Relaxed structures from a DFT study of B on Zn's site in ZnS (F-43m)

They can include metastable forms and reference structures, such as a clean host or a free molecule. Learned potentials proposed many of the starting structures, and made any amorphous part.

A periodic cell (BS27Zn26, charge +1), relaxed in HSE06:
54
Lattice="-8.0852 0 8.0852 0 8.0852 8.0852 -8.0852 8.0852 0" pbc="T T T"
Zn -2.657 2.676 0.021
Zn -5.41 5.431 0.02
Zn -2.661 0.05 2.662
Zn -5.378 2.709 2.688
Zn -0.025 2.682 2.664
Zn -8.049 5.435 2.654
S -4.033 4.052 4.032
S -6.73 6.746 4.036
S -9.416 9.434 4.044
Zn -5.408 0.052 5.405
Zn -8.043 2.693 5.395
Zn -2.693 2.71 5.379
Zn -10.779 5.405 5.381
Zn -5.378 5.401 5.381
Zn -0.023 5.429 5.41
Zn -8.073 8.094 5.398
S -6.74 4.055 6.737
S -9.427 6.743 6.726
S -4.035 6.751 6.733
S -12.113 9.431 6.739
S -6.729 9.442 6.729
S -9.419 12.126 6.734
Zn -5.41 2.681 8.041
Zn -2.661 5.427 8.045
Zn -8.081 5.423 8.079
B -16.158 8.088 8.078
Zn -10.758 8.092 8.082
Zn -5.4 8.095 8.073
Zn -8.076 10.777 8.079
S -15.011 9.245 9.226
S -9.233 15.024 9.229
S -9.417 4.05 9.418
S -12.12 6.748 9.425
S -6.726 6.743 9.428
S -9.428 9.442 9.426
S -4.04 9.432 9.416
S -12.122 12.134 9.408
S -6.731 12.131 9.422
Zn -13.496 8.075 10.745
Zn -10.772 5.402 10.773
Zn -5.384 5.401 10.775
Zn -8.085 8.093 10.753
Zn -10.777 10.794 10.771
S -9.422 6.75 12.122
S -12.119 9.423 12.122
S -6.74 9.432 12.11
S -14.831 12.132 12.124
S -9.411 12.14 12.117
S -12.122 14.848 12.118
Zn -10.739 8.077 13.502
Zn -13.466 10.794 13.469
S -12.119 12.134 14.833
S -9.224 9.243 15.014
S -15.006 15.024 15.007

A periodic cell (BS27Zn26, net moment 1 μB), relaxed in HSE06:
54
Lattice="-8.0852 0 8.0852 0 8.0852 8.0852 -8.0852 8.0852 0" pbc="T T T"
Zn -2.65 2.645 0.043
Zn -5.44 5.444 0.028
Zn -0.043 2.649 2.649
Zn -5.44 8.057 2.642
Zn -5.375 2.726 2.662
S -4.027 4.065 4.021
S -6.756 6.728 4.019
S -9.444 9.416 4.026
Zn -5.38 0.055 5.384
Zn -8.043 2.689 5.4
Zn -2.664 2.73 5.367
Zn -5.373 5.429 5.369
Zn -0.031 5.443 5.442
Zn -8.083 8.092 5.374
Zn -2.643 8.057 5.441
Zn -5.394 10.779 5.396
S -6.72 4.074 6.718
S -9.431 6.734 6.726
S -6.745 9.426 6.741
S -12.09 9.458 6.718
S -4.024 6.73 6.755
S -9.44 12.15 6.756
B -7.64 0.42 7.647
Zn -5.397 2.695 8.04
Zn -8.065 5.415 8.067
Zn -10.757 8.111 8.063
Zn -5.381 8.094 8.08
Zn -8.079 10.803 8.079
Zn -10.776 13.495 8.181
S -14.942 9.313 9.178
S -9.418 4.054 9.415
S -6.724 6.736 9.436
S -12.114 6.755 9.411
S -9.43 9.448 9.429
S -4.029 9.413 9.444
S -6.755 12.155 9.44
S -9.432 14.837 9.425
S -12.167 12.082 9.453
Zn -10.768 5.413 10.769
Zn -8.065 8.113 10.758
Zn -10.795 10.771 10.8
Zn -13.495 13.455 10.798
Zn -8.186 13.498 10.768
Zn -10.774 16.079 10.769
S -9.41 6.758 12.117
S -12.139 9.387 12.141
S -6.718 9.453 12.097
S -14.868 12.105 12.144
S -9.448 12.086 12.172
S -12.166 14.794 12.166
Zn -10.796 13.458 13.494
S -9.179 9.305 14.949
S -12.138 12.107 14.871
S -14.925 15.08 14.924

A periodic cell (BS27Zn26, charge -1), relaxed in HSE06:
54
Lattice="-8.0852 0 8.0852 0 8.0852 8.0852 -8.0852 8.0852 0" pbc="T T T"
Zn -5.354 2.759 2.601
S -4.029 4.096 3.99
S -6.782 6.733 3.991
S -9.427 9.448 3.986
Zn -2.659 2.756 5.329
Zn -5.365 5.482 5.331
Zn -8.096 8.102 5.349
Zn -2.684 8.102 5.434
Zn -7.512 2.243 5.838
S -9.45 6.747 6.706
S -6.764 9.437 6.731
S -12.108 9.501 6.68
S -9.433 12.178 6.719
S -6.629 4.176 6.753
S -4.041 6.712 6.76
B -7.715 0.773 7.297
Zn -8.07 5.444 8.046
Zn -10.777 8.153 8.028
Zn -5.354 2.755 8.095
Zn -5.387 8.095 8.072
Zn -8.094 10.827 8.072
Zn -2.689 10.752 8.076
Zn -10.748 13.521 8.186
S -14.984 9.385 9.117
S -9.454 4.091 9.369
S -6.722 6.733 9.44
S -12.151 6.805 9.37
S -4.043 9.407 9.444
S -9.45 9.47 9.423
S -6.775 12.18 9.432
S -12.093 12.08 9.506
S -9.385 14.702 9.561
Zn -8.119 2.686 10.66
Zn -10.799 5.458 10.723
Zn -13.617 8.103 10.652
Zn -8.068 8.138 10.733
Zn -10.747 16.079 10.739
Zn -13.472 13.456 10.796
Zn -10.727 10.796 10.917
Zn -8.241 13.316 10.943
S -6.616 9.423 11.987
S -9.451 6.808 12.08
S -12.198 9.381 12.109
S -14.893 12.131 12.124
S -12.094 14.744 12.164
S -9.304 11.847 12.414
Zn -5.333 8.091 13.41
Zn -8.121 5.512 13.488
Zn -13.499 10.795 13.461
Zn -10.726 13.349 13.47
S -14.961 15.137 14.842
S -12.203 12.15 14.866
S -9.613 8.862 15.41
Zn -13.614 13.614 16.16

A periodic cell (BS27Zn26, net moment 1 μB), relaxed in HSE06:
54
Lattice="-8.0852 0 8.0852 0 8.0852 8.0852 -8.0852 8.0852 0" pbc="T T T"
Zn -2.654 2.655 0.033
Zn -5.433 8.067 2.639
Zn -5.381 2.73 2.668
Zn -0.029 2.659 2.653
S -4.028 4.067 4.027
S -6.748 6.746 4.027
S -9.443 9.421 4.024
Zn -8.044 2.677 5.404
Zn -2.667 2.726 5.376
Zn -5.377 5.415 5.372
Zn -8.084 8.106 5.379
Zn -2.642 8.059 5.437
S -6.725 4.057 6.728
S -9.433 6.742 6.72
S -4.034 6.743 6.748
S -12.105 9.448 6.712
S -6.734 9.444 6.731
S -9.429 12.169 6.751
B -7.986 0.071 8.001
Zn -5.401 2.677 8.053
Zn -8.066 5.421 8.062
Zn -13.51 5.459 8.086
Zn -10.757 8.115 8.06
Zn -5.383 8.105 8.082
Zn -8.077 10.804 8.071
Zn -10.745 13.54 8.166
S -14.988 9.27 9.193
S -9.284 15.004 9.278
S -9.41 4.058 9.409
S -6.721 6.738 9.429
S -12.105 6.76 9.411
S -4.031 9.425 9.442
S -9.423 9.454 9.424
S -12.145 12.102 9.431
S -6.752 12.169 9.425
Zn -8.163 13.541 10.738
Zn -10.754 16.077 10.743
Zn -10.765 5.406 10.767
Zn -8.059 8.114 10.754
Zn -10.79 10.779 10.788
Zn -13.471 13.467 10.785
S -9.408 6.763 12.107
S -12.129 9.39 12.135
S -6.714 9.447 12.107
S -14.848 12.117 12.127
S -9.428 12.099 12.146
S -12.143 14.808 12.143
Zn -8.085 5.457 13.509
Zn -13.466 10.787 13.467
Zn -10.786 13.466 13.471
Zn -13.483 16.166 13.482
S -12.124 12.116 14.852
S -9.187 9.262 14.997
S -14.965 15.055 14.966

A periodic cell (BS27Zn26, charge -3), relaxed in HSE06:
54
Lattice="-8.0852 0 8.0852 0 8.0852 8.0852 -8.0852 8.0852 0" pbc="T T T"
Zn -2.749 5.398 2.675
S -6.801 6.764 3.949
S -4.139 4.018 3.971
S -9.474 9.465 3.979
Zn -2.78 2.699 5.339
Zn -5.567 5.322 5.289
Zn -8.139 8.099 5.327
Zn -13.287 7.596 5.79
Zn -2.455 7.676 5.804
S -4.317 6.571 6.745
S -9.435 6.742 6.729
S -6.785 9.441 6.689
S -9.515 12.115 6.684
S -6.77 4.01 6.754
S -12.143 9.484 6.752
B -1.038 7.777 7.313
S -8.863 1.578 7.37
Zn -13.192 5.897 7.508
Zn -10.713 2.659 8.109
Zn -2.838 5.33 8.055
Zn -8.108 5.377 8.093
Zn -10.811 8.124 8.091
Zn -5.48 8.071 8.06
Zn -8.105 10.856 8.064
Zn -13.545 10.722 8.164
S -9.564 14.992 9.098
S -6.696 12.229 9.255
S -9.391 9.431 9.431
S -4.142 9.472 9.364
S -9.42 4.066 9.511
S -6.751 6.705 9.464
S -12.123 6.786 9.475
S -12.107 12.034 9.509
S -14.715 9.42 9.619
Zn -8.079 13.621 10.471
Zn -2.715 8.144 10.628
Zn -5.586 10.795 10.718
Zn -8.075 8.091 10.841
Zn -16.063 10.816 10.802
Zn -13.427 13.468 10.804
Zn -13.321 8.194 10.917
Zn -10.723 10.716 10.892
S -11.978 14.81 11.999
S -9.431 6.655 12.055
S -9.282 12.144 12.052
S -6.663 9.326 12.183
S -14.743 12.152 12.236
S -11.869 9.303 12.38
Zn -10.718 13.431 13.396
Zn -8.058 10.636 13.491
Zn -13.349 10.726 13.49
Zn -16.143 13.54 13.527
S -11.969 12.04 14.797
S -15.496 15.121 15.014

A periodic cell (BS27Zn26, charge -2, net moment 1 μB), relaxed in HSE06 with forces of up to 0.10 eV/Å left:
54
Lattice="-8.0852 0 8.0852 0 8.0852 8.0852 -8.0852 8.0852 0" pbc="T T T"
Zn -5.376 2.764 2.635
S -4.018 4.117 3.983
S -6.775 6.761 3.97
S -9.436 9.462 3.989
Zn -2.656 2.783 5.338
Zn -5.334 5.532 5.307
Zn -8.089 8.118 5.344
Zn -5.37 0.02 5.366
Zn -7.652 2.408 5.786
S -6.589 4.255 6.747
S -9.434 6.755 6.701
S -6.747 9.424 6.741
S -12.092 9.511 6.687
S -4.025 6.728 6.769
S -9.435 12.165 6.754
B -7.793 0.969 7.298
S -1.58 8.863 7.351
Zn -5.725 13.487 7.775
Zn -10.826 8.101 8.046
Zn -5.338 2.804 8.062
Zn -8.062 5.455 8.063
Zn -5.374 8.094 8.097
Zn -2.689 10.733 8.08
Zn -8.103 10.799 8.091
Zn -10.729 13.526 8.188
S -15.004 9.49 9.084
S -12.238 6.705 9.27
S -9.467 4.106 9.367
S -9.443 9.393 9.429
S -6.788 12.146 9.443
S -6.709 6.732 9.464
S -4.058 9.413 9.488
S -12.06 12.079 9.515
S -9.401 14.693 9.614
Zn -13.63 8.076 10.534
Zn -8.119 2.713 10.651
Zn -10.801 5.517 10.708
Zn -8.069 8.093 10.806
Zn -13.452 13.438 10.806
Zn -10.773 16.078 10.776
Zn -10.718 10.731 10.9
Zn -8.203 13.298 10.936
S -6.636 9.442 12.026
S -12.18 9.305 12.063
S -14.842 12.063 12.073
S -9.374 6.707 12.153
S -12.112 14.743 12.208
S -9.305 11.842 12.402
Zn -13.463 10.742 13.423
Zn -10.712 8.066 13.502
Zn -10.72 13.342 13.495
Zn -15.94 13.512 13.693
S -12.127 12.041 14.813
S -15.056 15.379 14.903

A periodic cell (BS27Zn26, charge +1), relaxed in DD-RSH-CAM:
54
Lattice="-8.0852 0 8.0852 0 8.0852 8.0852 -8.0852 8.0852 0" pbc="T T T"
Zn -8.055 5.439 2.649
Zn -2.657 0.042 2.658
Zn -5.379 2.707 2.687
Zn -0.017 2.677 2.659
S -4.034 4.053 4.032
S -6.731 6.747 4.034
S -9.416 9.434 4.041
Zn -5.413 0.044 5.41
Zn -8.05 2.687 5.4
Zn -2.692 2.708 5.38
Zn -10.78 5.404 5.38
Zn -5.378 5.401 5.382
Zn -8.072 8.093 5.397
S -6.741 4.053 6.737
S -9.429 6.742 6.725
S -4.032 6.752 6.734
S -12.116 9.431 6.74
S -6.727 9.444 6.727
S -9.418 12.13 6.734
Zn -5.415 2.676 8.047
B -8.072 0.004 8.077
Zn -10.738 2.671 8.099
Zn -13.5 5.435 8.099
Zn -8.081 5.421 8.079
Zn -2.657 5.431 8.051
Zn -10.758 8.091 8.082
Zn -5.399 8.094 8.074
Zn -8.076 10.777 8.079
S -15.016 9.241 9.221
S -9.227 15.031 9.223
S -9.417 4.048 9.418
S -12.123 6.749 9.425
S -6.725 6.742 9.429
S -9.43 9.444 9.427
S -4.037 9.432 9.415
S -12.123 12.135 9.406
S -6.732 12.134 9.421
Zn -13.5 8.08 10.741
Zn -10.772 5.402 10.773
Zn -5.382 5.4 10.776
Zn -8.085 8.092 10.754
Zn -10.778 10.794 10.772
S -9.422 6.751 12.125
S -12.119 9.421 12.122
S -6.741 9.431 12.113
S -14.833 12.133 12.124
S -9.409 12.141 12.116
S -12.122 14.851 12.118
Zn -8.101 5.433 13.5
Zn -10.734 8.082 13.506
Zn -13.464 10.794 13.468
S -12.119 12.134 14.836
S -9.217 9.24 15.019
S -15.012 15.031 15.013

A periodic cell (BS27Zn26, net moment 1 μB), relaxed in DD-RSH-CAM with forces of up to 0.12 eV/Å left:
54
Lattice="-8.0852 0 8.0852 0 8.0852 8.0852 -8.0852 8.0852 0" pbc="T T T"
Zn -2.646 2.639 0.04
Zn -5.445 5.447 0.025
Zn -0.04 2.643 2.646
Zn -5.445 8.06 2.638
Zn -5.375 2.727 2.66
S -4.027 4.067 4.02
S -6.758 6.727 4.015
S -9.446 9.414 4.022
Zn -5.387 0.054 5.391
Zn -8.044 2.679 5.409
Zn -2.662 2.731 5.366
Zn -5.373 5.431 5.368
Zn -0.028 5.446 5.447
Zn -8.083 8.092 5.372
Zn -2.64 8.059 5.446
Zn -5.393 10.779 5.395
S -6.72 4.076 6.717
S -9.431 6.734 6.724
S -6.745 9.427 6.74
S -12.089 9.459 6.718
S -4.021 6.729 6.757
S -9.441 12.155 6.758
B -7.636 0.426 7.643
Zn -5.405 2.687 8.041
Zn -8.065 5.415 8.067
Zn -10.757 8.111 8.063
Zn -5.379 8.093 8.079
Zn -8.079 10.804 8.079
Zn -10.769 13.502 8.187
S -14.954 9.302 9.182
S -9.417 4.053 9.415
S -6.723 6.736 9.436
S -12.116 6.757 9.41
S -4.026 9.412 9.446
S -9.43 9.451 9.429
S -12.17 12.08 9.449
S -6.758 12.16 9.441
S -9.402 14.867 9.395
Zn -10.767 5.414 10.768
Zn -8.065 8.112 10.758
Zn -10.796 10.77 10.802
Zn -13.496 13.452 10.799
Zn -8.193 13.504 10.761
Zn -10.767 16.072 10.762
S -9.41 6.759 12.119
S -12.14 9.382 12.142
S -6.717 9.454 12.095
S -14.874 12.105 12.145
S -9.443 12.083 12.175
S -12.169 14.797 12.169
Zn -10.797 13.455 13.495
S -12.14 12.107 14.876
S -14.936 15.077 14.935
S -9.183 9.293 14.961

A periodic cell (BS27Zn26, charge -1), relaxed in DD-RSH-CAM with forces of up to 0.10 eV/Å left:
54
Lattice="-8.0852 0 8.0852 0 8.0852 8.0852 -8.0852 8.0852 0" pbc="T T T"
Zn -5.354 2.763 2.603
S -4.022 4.099 3.983
S -6.775 6.734 3.995
S -9.443 9.447 3.989
Zn -2.663 2.76 5.333
Zn -5.36 5.472 5.329
Zn -8.095 8.105 5.345
Zn -2.679 8.11 5.435
Zn -5.432 10.796 5.378
Zn -7.555 2.27 5.816
S -9.452 6.763 6.704
S -6.763 9.427 6.739
S -12.114 9.497 6.673
S -9.437 12.187 6.722
S -6.631 4.182 6.765
S -4.041 6.716 6.754
B -7.697 0.777 7.298
Zn -8.079 5.45 8.046
Zn -10.786 8.155 8.028
Zn -5.354 2.751 8.093
Zn -5.381 8.091 8.076
Zn -8.092 10.83 8.065
Zn -10.747 13.527 8.187
S -14.988 9.379 9.109
S -9.45 4.091 9.371
S -6.724 6.732 9.436
S -12.16 6.805 9.369
S -4.039 9.417 9.439
S -9.443 9.47 9.412
S -6.774 12.182 9.428
S -12.087 12.084 9.517
S -9.359 14.691 9.566
Zn -13.626 8.108 10.646
Zn -8.119 2.67 10.656
Zn -10.794 5.465 10.72
Zn -8.068 8.134 10.728
Zn -10.742 16.078 10.725
Zn -13.469 13.463 10.797
Zn -10.724 10.777 10.916
Zn -8.229 13.294 10.964
S -6.619 9.419 11.984
S -9.445 6.811 12.083
S -12.211 9.384 12.115
S -14.898 12.136 12.11
S -12.078 14.742 12.164
S -9.307 11.819 12.441
Zn -5.342 8.086 13.412
Zn -8.113 5.514 13.495
Zn -10.723 13.347 13.485
S -12.212 12.146 14.866
S -14.976 15.146 14.856
S -9.588 8.851 15.419
Zn -10.764 10.752 16.15
Zn -13.625 13.62 16.149

A periodic cell (BS27Zn26, charge -2, net moment 1 μB), relaxed in DD-RSH-CAM with forces of up to 0.14 eV/Å left:
54
Lattice="-8.0852 0 8.0852 0 8.0852 8.0852 -8.0852 8.0852 0" pbc="T T T"
Zn -5.369 2.763 2.633
S -4.017 4.122 3.979
S -6.775 6.763 3.974
S -9.439 9.46 3.99
Zn -2.661 2.782 5.334
Zn -5.328 5.533 5.309
Zn -8.092 8.118 5.346
Zn -5.378 0.014 5.367
Zn -7.676 2.414 5.776
S -6.593 4.258 6.746
S -9.441 6.76 6.703
S -6.749 9.427 6.741
S -12.1 9.512 6.68
S -9.441 12.169 6.747
S -4.021 6.734 6.77
B -7.774 0.953 7.312
S -1.557 8.845 7.368
Zn -5.719 13.498 7.784
Zn -10.834 8.106 8.044
Zn -5.344 2.801 8.059
Zn -8.063 5.458 8.062
Zn -5.375 8.097 8.094
Zn -2.678 10.728 8.074
Zn -8.103 10.81 8.084
Zn -10.719 13.534 8.188
S -15.006 9.482 9.082
S -12.242 6.703 9.267
S -9.468 4.113 9.365
S -9.445 9.4 9.423
S -6.783 12.15 9.443
S -6.708 6.735 9.461
S -4.052 9.412 9.484
S -12.055 12.081 9.513
S -9.375 14.689 9.619
Zn -13.642 8.078 10.529
Zn -8.124 2.703 10.644
Zn -10.798 5.523 10.708
Zn -8.07 8.096 10.799
Zn -13.452 13.436 10.803
Zn -10.765 16.074 10.768
Zn -10.724 10.725 10.9
Zn -8.193 13.281 10.956
S -6.638 9.44 12.023
S -12.192 9.304 12.065
S -14.85 12.06 12.063
S -9.368 6.711 12.156
S -12.106 14.741 12.202
S -9.306 11.822 12.422
Zn -13.471 10.753 13.427
Zn -10.707 8.078 13.507
Zn -10.723 13.342 13.5
Zn -15.943 13.513 13.68
S -12.13 12.047 14.823
S -15.061 15.373 14.915

A periodic cell (BS27Zn26, charge -3), relaxed in DD-RSH-CAM:
54
Lattice="-8.0852 0 8.0852 0 8.0852 8.0852 -8.0852 8.0852 0" pbc="T T T"
Zn -2.752 5.399 2.677
S -4.14 4.019 3.968
S -6.805 6.766 3.953
S -9.476 9.477 3.981
Zn -2.781 2.704 5.34
Zn -5.572 5.318 5.285
Zn -8.148 8.097 5.325
Zn -13.306 7.606 5.767
Zn -2.455 7.686 5.802
S -4.321 6.576 6.741
S -9.442 6.744 6.73
S -6.791 9.44 6.682
S -12.152 9.487 6.745
S -9.514 12.129 6.682
S -6.779 4.01 6.753
B -1.024 7.766 7.326
S -8.85 1.56 7.381
Zn -13.224 5.868 7.521
Zn -10.705 2.652 8.113
Zn -2.839 5.34 8.057
Zn -8.115 5.376 8.091
Zn -10.823 8.12 8.086
Zn -5.485 8.072 8.059
Zn -8.104 10.861 8.056
Zn -13.56 10.713 8.161
S -9.556 15 9.104
S -6.684 12.242 9.242
S -9.388 9.435 9.427
S -4.144 9.473 9.361
S -9.421 4.066 9.515
S -6.753 6.701 9.461
S -12.132 6.781 9.473
S -12.112 12.026 9.507
S -14.721 9.397 9.62
Zn -8.079 13.634 10.462
Zn -2.708 8.155 10.627
Zn -5.586 10.795 10.714
Zn -8.071 8.09 10.839
Zn -16.059 10.813 10.801
Zn -13.425 13.468 10.801
Zn -13.313 8.186 10.931
Zn -10.719 10.717 10.892
S -9.267 12.15 12.042
S -11.974 14.816 11.991
S -9.425 6.657 12.059
S -6.651 9.316 12.191
S -14.735 12.152 12.236
S -11.851 9.3 12.394
Zn -10.724 13.434 13.397
Zn -8.066 10.629 13.491
Zn -13.348 10.721 13.493
Zn -16.13 13.548 13.536
S -11.964 12.034 14.8
S -15.478 15.13 15.035

A periodic cell (BS27Zn26, net moment 1 μB), relaxed in DD-RSH-CAM with forces of up to 0.24 eV/Å left:
54
Lattice="-8.0852 0 8.0852 0 8.0852 8.0852 -8.0852 8.0852 0" pbc="T T T"
Zn -2.646 2.648 0.029
Zn -0.023 2.652 2.646
Zn -5.437 8.069 2.633
Zn -5.382 2.732 2.667
S -4.029 4.068 4.027
S -6.752 6.748 4.025
S -9.446 9.422 4.021
Zn -8.044 2.671 5.41
Zn -2.665 2.729 5.377
Zn -5.376 5.417 5.37
Zn -8.086 8.105 5.379
Zn -2.635 8.06 5.444
S -6.724 4.061 6.728
S -9.434 6.743 6.719
S -12.108 9.45 6.709
S -6.734 9.445 6.732
S -4.033 6.743 6.752
S -9.429 12.174 6.753
B -7.993 0.072 8.006
Zn -5.407 2.672 8.054
Zn -8.067 5.421 8.063
Zn -13.512 5.46 8.077
Zn -10.758 8.115 8.059
Zn -5.383 8.105 8.084
Zn -8.078 10.803 8.072
Zn -10.742 13.544 8.173
S -14.999 9.265 9.187
S -9.259 15.027 9.254
S -9.409 4.06 9.409
S -6.721 6.739 9.431
S -12.105 6.761 9.408
S -4.029 9.425 9.445
S -9.424 9.455 9.424
S -12.146 12.1 9.431
S -6.755 12.174 9.424
Zn -8.169 13.543 10.735
Zn -10.749 16.07 10.739
Zn -10.765 5.406 10.767
Zn -8.058 8.113 10.755
Zn -10.791 10.774 10.79
Zn -13.474 13.463 10.785
S -9.405 6.764 12.107
S -12.128 9.385 12.136
S -6.712 9.448 12.107
S -14.849 12.114 12.126
S -9.427 12.097 12.148
S -12.143 14.805 12.144
Zn -8.076 5.46 13.512
Zn -13.465 10.784 13.467
Zn -10.786 13.462 13.474
Zn -13.487 16.161 13.486
S -12.122 12.112 14.854
S -9.182 9.258 15.005
S -14.979 15.064 14.98
